Computed values

Task: estimate the PBEsol result for CdIn4P4S (space group R3m, no. 160).
Answer: volume 25.3 Å³/atom

Task: estimate the r²SCAN result for perovskite KMgF3 (+2.25% shear strain between [001] and [110]).
Answer: lowest optical phonon at the zone centre (negative if imaginary) 156.7 cm⁻¹, mean lattice thermal conductivity at 300 K 7.699 W/(m K) and mean lattice thermal conductivity at 300 K with a single isotope of each element 7.770 W/(m K)
Experimentally, unstrained KMgF3 (Pm-3m) has a thermal conductivity of 10 W/(m K) (295 K).